Compound  Space group  System  Theory  Remark  Result  experiment
F40Sb7Ta  P-1  (001) face  r2SCAN+rVV10  -  surface energy 0.14 J/m^2  -
PdTe4  Pmna  -  r²SCAN  -  elongation of the crystal's equilibrium form 1.12; Wulff shape flatness 2.249; largest {hkl} Wulff area fraction 39 %; mean surface energy of the equilibrium morphology 0.15 J/m^2; 5 nm particle formation energy -0.090 eV/atom; degree of sphericity of the equilibrium crystal habit 0.83  -
WC-type tantalum nitride  -  native N interstitial (N_i)  r²SCAN  -  E_bind (single N interstitial) -4.14 eV; ΔV on adding one N atom 11.8 Å3; Δμ_tot of the cell upon incorporation of a single N atom 0.00 Bohr magnetons  -
SbSn4Sr3  Cmc2_1  -  r2SCAN+rVV10  -  net magnetization 0.00 μB/atom  -
InZn2Zr  P4/mmm  (111) face  r²SCAN  -  E_vac − E_F 4.15 eV  -
V2O5 (vanadium pentoxide)  P-3m1  -  r2SCAN+U  -  V/N 19.2 Å^3/atom  V2O5 (Pmmn): volume 12.91 Å³/atom (diffraction)
TmMn2O6  P-31m  -  r2SCAN+U  -  V/N 11.0 Å^3/atom  -
PtCr2O8  P-3  -  HSE  -  calculated E_g (direct) 2.61 eV  -
FeNb48Si15  P1  -  r²SCAN  -  shear modulus μ 75 GPa; Young's modulus of elasticity 199 GPa  -
2H-MoS2  P63/mmc  -  r2SCAN+rVV10  -  shear modulus μ 33 GPa; Young's modulus of elasticity 83 GPa  Young's modulus 200 GPa (bulk, approximate)
Rh2SnU  Pnma  -  r²SCAN  -  bulk modulus K 145 GPa  -
HfMnAs  Pnma  -  r2SCAN+rVV10  -  maximum local moment m_max 2.87 Bohr magnetons; saturation magnetic polarisation J_s 0.00 T; Fermi-level spin polarization magnitude 0.00 %; ferromagnetic stabilization energy relative to the lowest competing magnetic order -9 meV per magnetic atom  -
Sc5W2C7  C2/m  -  r2SCAN+rVV10  -  net magnetization 0.00 μB/atom  -
As4SiSnZn2  I-4  substitutional Bi impurity at the Sn site (Bi_Sn)  the study of a defect in HSE06 (with r2SCAN's lattice and size correction)  -  donor level below the CBM (HSE06) 0.65 eV; HSE06 defect acceptor level above the VBM 1.20 eV; deepest defect level from the nearest band edge (HSE06) 0.65 eV  -
CdCsTbTe3  Cmcm  (010) face  HSE06, as a correction to r2SCAN+rVV10  4f levels left out  ionisation potential at the HSE06 level 3.05 eV; EA (HSE06, most stable surface) 1.02 eV  -
MoB (molybdenum monoboride)  I4_1/amd  -  r²SCAN  -  V/N 10.3 Å^3/atom  volume 10.23 Å³/atom (diffraction)
CsBiHgSe3  Cmcm  -  r2SCAN+rVV10  -  density ρ 6.78 g cm⁻³; energy relative to competing phases 9 meV per atom; cohesive energy per atom 2.74 eV/atom  -
Cd8Hg3MgS12  P1  -  HSEsol  -  net magnetization 0.00 μB/atom  -
ScTi3N4  R-3m  -  r2SCAN, Reuss's bound at 300 K  -  r2SCAN Reuss-averaged bulk modulus at 300 K 262.6 GPa  -
BaCsPS4  Pnma  -  HSE  -  calculated E_g (direct) 3.50 eV; calculated E_g^SOC 3.46 eV  -
SrTl2  P6_3/mmc  -  r²SCAN  -  V/N 31.5 Å^3/atom  volume 30.53 Å³/atom (diffraction)
CoAs2  P21/c  -  r²SCAN  -  density ρ 7.54 g cm⁻³; energy relative to competing phases -24 meV per atom; cohesive energy per atom 3.77 eV/atom  density 7.49 g/cm³ (arsenopyrite, 298 K)
BFe6Ge2  P-62m  double counting: fixed, kelvin: 600  r2SCAN+DMFT at 600 K with a fixed double counting  -  proportion of states on the magnetic ions at the poorer edge of the DMFT band gap, defined as 0 if the gap is absent or set by a broad band 0.00 %  -
MgHfN2  R-3m  no spin  r²SCAN  -  density ρ 8.54 g cm⁻³; cohesive energy per atom 6.08 eV/atom  -